{"formula": "Ag3AlGa2O6", "sg": "C2/m, monoclinic", "xc": "QSGW", "calculated smallest direct gap [eV]": 3.296}
{"formula": "BaSe6W2", "sg": "C2/m, monoclinic", "xc": "hybrid DFT (HSE06)", "remark": "without LO-TO splitting", "top zone-centre optical mode [cm⁻¹]": 293}
{"formula": "Ge4S2SeTe", "sg": "R3m", "xc": "MACE-MPA-0 (machine-learned potential)", "remark": "doubtful: the cell's symmetry or starting geometry may have kept it from a lower structure", "heat of formation [eV atom⁻¹]": -0.2}
{"formula": "Ca2HgSe4Zn", "sg": "R3m, rhombohedral", "case": "on the lattice of Ca2HgZnS4", "xc": "DFT-PBEsol", "remark": "doubtful", "average electronic part of the relative permittivity": 6.639, "directionally averaged long-wavelength refractive index": 2.577}
{"formula": "Ca4CdMgPd4", "sg": "C2/m, monoclinic", "xc": "SOGGA", "heat of formation [eV atom⁻¹]": -0.6}
{"formula": "AsGa2In2N3", "sg": "Cm, monoclinic", "xc": "PET-OMat-S (machine-learned potential)", "Hill shear modulus [GPa]": 44.07, "E_VRH [GPa]": 113.4, "isotropic Poisson ratio (VRH)": 0.287, "estimated Vickers hardness (empirical correlation) [GPa]": 6.655, "polycrystalline P-wave velocity [km/s]": 4.921, "transverse sound velocity vt of the polycrystalline aggregate [km/s]": 2.691}
{"formula": "In4P3Sb", "sg": "I-42m, tetragonal", "xc": "TASK", "electron effective mass [m0]": 0.08}
{"formula": "CaSr3Zn2", "sg": "P4mm, tetragonal", "xc": "DFT-PBEsol", "bulk resistivity at room temperature [μΩ cm]": 23}
{"formula": "S4TaW2", "sg": "C2/m, monoclinic", "case": "on the lattice of VW2S4", "xc": "DFT (r2SCAN)", "calculated Eg [eV]": 0.0}
{"formula": "HgGa4P4S", "sg": "R3m", "xc": "hybrid DFT (HSE06)", "calculated Eg [eV]": 2.1}
{"formula": "Ba2CoGa", "sg": "R3m, rhombohedral", "case": "on the lattice of Ba2PtGa", "xc": "DFT-PBEsol", "density of states within about 0.2 eV of the Fermi energy [states/eV per atom]": 1.156}
{"formula": "AgCdCuSiTe4", "sg": "I-4, tetragonal", "xc": "DFT-PBEsol", "remark": "doubtful: the gap is so narrow that the bands may be inverted", "reciprocal of the direction-averaged inverse hole effective mass [m0]": 0.115}
{"formula": "C2SiTi", "sg": "Pmn2_1, orthorhombic", "xc": "DFT (r2SCAN)", "heat of formation [eV atom⁻¹]": -0.3}
{"formula": "CuCd2InS4", "sg": "I-42m", "xc": "DFT (r2SCAN)", "electron effective mass [m0]": 0.11}
{"formula": "HfPt3", "sg": "Pm-3m", "case": "on the lattice of VPt3", "xc": "DFT-PBEsol", "remark": "without LO-TO splitting", "top zone-centre optical mode [cm⁻¹]": 210}
{"formula": "Ga2Al2N3P", "sg": "Cmm2", "case": "+1% biaxial strain in the (001) plane", "xc": "DFT (r2SCAN)", "maximum first-shell bond length around phosphorus [Å]": 2.230, "out-of-plane strain ε⊥ for the (001) orientation [%]": -1.072}
{"formula": "SnGe2", "sg": "P-3m1", "xc": "hybrid DFT (HSE06)", "remark": "doubtful: it includes the strain energy of another functional's geometry", "heat of formation [eV atom⁻¹]": 0.1}
{"formula": "Sr2Ni2Ru2Si3Ge", "sg": "C2", "case": "+1.5% biaxial strain in the (001) plane", "xc": "DFT (LDA)", "density of states within about 0.2 eV of the Fermi energy [states/eV per atom]": 0.428}
{"formula": "O2S", "sg": "P1, triclinic", "case": "at 2 GPa", "xc": "PET-MAD-S 1.6+D3(BJ) (machine-learned potential)", "remark": "without LO-TO splitting", "top zone-centre optical mode [cm⁻¹]": 1300, "lab value": "O2S (Aea2) at ambient pressure: highest zone-centre phonon 1322 cm⁻¹ (infrared absorption)"}
{"formula": "CaMn2O5", "sg": "Pmmn, orthorhombic", "xc": "PBEsol+DMFT", "largest local d moment surviving at long times in the paramagnet [μ_B]": 2.847, "largest equal-time local magnetic moment of any d shell [μ_B]": 3.070}
{"formula": "Ba3Lu2S6", "sg": "I4/mmm, tetragonal", "xc": "DFT (LDA)", "reciprocal of the direction-averaged inverse hole effective mass [m0]": 0.649}
{"formula": "GaInS2", "sg": "R3m, rhombohedral", "case": "-3% biaxial strain in the (0001) plane, other dimensions held", "xc": "PBE0", "calculated Eg [eV]": 3.1}
{"formula": "P3Y2Zr", "sg": "Fmmm, orthorhombic", "xc": "r2SCAN+SOC", "density of states within about 0.4 eV of the Fermi energy [states/eV per atom]": 0.267}
{"formula": "Na6O2S", "sg": "P-31m", "xc": "DFT (LDA)", "calculated Eg [eV]": 1.0}
{"formula": "AuCuIn2O4", "sg": "P-6m2", "case": "at 4 GPa", "xc": "hybrid DFT (HSE06)", "remark": "without LO-TO splitting", "top zone-centre optical mode [cm⁻¹]": 736}
{"formula": "TaMoN", "sg": "P4/nmm", "xc": "BLYP", "density of states within about 0.2 eV of the Fermi energy [states/eV per atom]": 0.274}
{"formula": "Ag3IrAu2", "sg": "P4/mmm", "xc": "PET-OMAD-S (machine-learned potential)", "C44 [GPa]": 46.11, "isotropic Poisson ratio (VRH)": 0.370, "polycrystalline P-wave velocity [km/s]": 3.753, "transverse sound velocity vt of the polycrystalline aggregate [km/s]": 1.704, "Debye temperature ΘD from the average sound velocity [K]": 225.9}
{"formula": "CuO2Zn", "sg": "P4/mmm, tetragonal", "xc": "PBEsol+DMFT", "largest local d moment surviving at long times in the paramagnet [μ_B]": 0.922, "largest equal-time local magnetic moment of any d shell [μ_B]": 0.962}
{"formula": "AgBaCuSi", "sg": "R3m, rhombohedral", "xc": "DFT (r2SCAN)", "density of states within about 0.2 eV of the Fermi energy [states/eV per atom]": 0.376, "average band velocity magnitude at EF [10⁵ m/s]": 6.323, "intraband plasma frequency ωp (isotropic average) [eV]": 4.437, "ωp (basal plane) [eV]": 5.091, "ωp ∥ c [eV]": 2.686, "direction-averaged ρλ [10⁻¹⁶ Ω m²]": 18.52}
{"formula": "BiMg4N6Sb", "sg": "Cm, monoclinic", "xc": "AM05", "mean atomic volume [Å³ per atom]": 14}
{"formula": "GaLiMn2O4", "sg": "I-42m, tetragonal", "xc": "MACE-MPA-0 (machine-learned potential)", "remark": "not the ground state", "lowest zone-centre optic mode frequency (negative when imaginary) [cm⁻¹]": 156.9}
{"formula": "Se5Te3W4", "sg": "P3m1, trigonal", "xc": "HSEsol", "calculated Eg [eV]": 0.9}